First-principles data

formula & space group & case & theory & remark & result & measured \\
\hline
CsKBrI & P4mm & +2% biaxial strain parallel to (100), zero out-of-plane strain & HSE06@PBE & - & calculated band-gap energy 4.90 eV & - \\
CrMoN2 & Cm & - & MACE-MPA-0 (machine-learned potential) & - & ΔEf -0.40 eV per atom & - \\
HfTiO4 & Pmn21 & +0.75% biaxial strain in the (001) plane & DFT-PBEsol & - & strain energy per atom 0.632 meV per atom; average in-plane stress (σxx + σyy)/2 (tensile > 0) 0.780 GPa & - \\
Zn5S2Se2Te & I-4m2 & - & SCAN & - & CBM effective mass 0.14 m₀ & - \\
TaNbN2 & Cm & - & DFT-r2SCAN & - & lattice constant a 16.89 Å; unit-cell parameter b 3.240 Å; length of lattice vector c 5.681 Å; theoretical density 9.674 g cm⁻³; average distance from each atom to its closest neighbor 2.053 Å; ∠(a, c) of the conventional cell 90.31 deg & - \\
Pt6TaGeSi & P-6 & - & DFT-r2SCAN & - & DOS near EF (about ±0.2 eV) 0.300 states/eV per atom & - \\
zinc oxide & - & - & DFT-PBEsol & - & arithmetic mean of the Voigt and Reuss shear moduli 40.06 GPa; Hill Young's modulus EH 110.1 GPa; elastic tensor component C11 201.8 GPa; elastic tensor component C12 124.2 GPa; elastic tensor component C13 109.7 GPa & shear modulus = 47 GPa, Young's modulus = 123.6 GPa (single crystal, 298 K), C11 = 210 GPa (single crystal), C12 = 117.7 GPa (300 K), C13 = 106.1 GPa (hexagonal) \\
GaAl3P3As & R3m & uniaxial [0001] strain of +3% & DFT-PBEsol & - & hole effective mass mh* harmonically averaged over directions 0.295 m₀; strain energy per atom 8.235 meV per atom; tension-positive uniaxial stress 4.246 GPa & - \\
GaAlAs2 & P3m1 & - & DFT-PBEsol & without LO-TO splitting & highest-frequency Γ mode without LO–TO splitting 354 1/cm & - \\
WC-type niobium nitride & P-6m2 & - & DFT-r2SCAN & - & DOS near EF (about ±0.2 eV) 0.085 states/eV per atom; energy difference ΔE with respect to the P63/mmc phase -22.36 meV per atom & - \\
GeBi2As2I2 & R-3m & - & r2SCAN+rVV10 & - & calculated lowest direct bandgap 0.291 eV & - \\
In2SeS & P3m1 & P3m1 ordering, 33% unlike pairs & PBE+D3(BJ) & - & ΔEf -0.53 eV per atom & - \\
Sn2GeSiO8 & Cmmm & uniaxial [001] strain of -2.4% & DFT-PBEsol & - & d_max from Ge to its first coordination shell 1.935 Å; average lateral strain 0.804 % & - \\
PbSi5C5Sn & P3 & - & HSE06@PBE & - & calculated lowest direct bandgap 2.210 eV & - \\
SiO2 & C2 & - & DFT-PBE & - & lattice constant a 7.664 Å; unit-cell parameter b 12.06 Å; length of lattice vector c 4.963 Å; theoretical density 1.900 g cm⁻³; average distance from each atom to its closest neighbor 1.627 Å; ∠(a, c) of the conventional cell 113.7 deg & SiO2 (amorphous, fused quartz): density = 2200 kg/m³ (298 K) \\
TaWS4 & - & isolated sheet, in-plane εxx = εyy = +3% & PET-MAD-S 1.6 (machine-learned potential) & without LO-TO splitting & highest-frequency Γ mode without LO–TO splitting 381 1/cm & - \\
AuCu5Sn6 & P-3m1 & (10-10) plane strained biaxially by +1.5% & PET-OMat-S (machine-learned potential) & - & volume 20.4 Å^3/atom & - \\
Al4PSb3 & Pmm2 & - & DFT-r2SCAN & - & bulk elastic modulus 62 GPa & - \\
tantalum arsenide & I41md & - & DFT-PBE & - & frequency of the lowest Γ-point optical mode (negative values denote imaginary frequencies) 120.2 1/cm & - \\
delafossite ScCuO2 & R-3m & +2.25% shear strain between [11-20] and [1-100] & PBEsol+D3(BJ)-ATM & doubtful & CBM effective mass 0.62 m₀ & - \\
Sn5CuO6 & Pm & - & r2SCAN+D3(BJ) & - & calculated band-gap energy 0.00 eV & - \\
C15 NaPt2 & Fd-3m & at 2.5 GPa & PW91 & - & DOS near EF (about ±0.2 eV) 0.404 states/eV per atom & - \\
Mg4Zn3O7 & R3m & - & rigid-ion Morse (force field) & without LO-TO splitting & highest-frequency Γ mode without LO–TO splitting 722 1/cm & - \\
zinc silicon nitride & P3m1 & under 6 GPa & PET-OMAD-S (machine-learned potential) & without LO-TO splitting & highest-frequency Γ mode without LO–TO splitting 1027 1/cm & - \\
Ba2ZrSnO6 & Fm-3m & - & WC & - & calculated lowest direct bandgap 3.768 eV & BaZr0.5Sn0.5O3 (alloy, Pm-3m): band gap = 4.2 eV (UV-vis diffuse reflectance at room temperature) \\
LiFeS2 & P-3m1 & - & DFT (LDA) & - & DOS near EF (about ±0.2 eV) 0.869 states/eV per atom; average band velocity magnitude at EF 1.403 10⁵ m/s; near-EF spin polarization -82.52 %; maximum local spin moment 0.847 μB & - \\
LiMgCl2 & P4/mmm & under 10 GPa & WC & - & DOS near EF (about ±0.2 eV) 0.429 states/eV per atom; average band velocity magnitude at EF 4.236 10⁵ m/s & - \\
TiNb5C5 & Cm & - & PET-OMat-S (machine-learned potential) & - & arithmetic mean of the Voigt and Reuss shear moduli 143.4 GPa; Hill Young's modulus EH 355.5 GPa & - \\
PbCaFeBiO6 & F-43m & - & RPBE & - & net spin moment 0.30 μ_B/atom & - \\
CoCuAl2 & P4/mmm & - & MACE-MPA-0 (machine-learned potential) & without LO-TO splitting & highest-frequency Γ mode without LO–TO splitting 346 1/cm & - \\
LiNbO2 & P63/mmc & -0.5% biaxial strain in the (0001) plane & DFT-PBE & without LO-TO splitting & highest-frequency Γ mode without LO–TO splitting 692 1/cm & - \\
CuGe2SnTe5 & P3m1 & - & rev-vdW-DF2 & - & DOS near EF (about ±0.2 eV) 0.612 states/eV per atom & - \\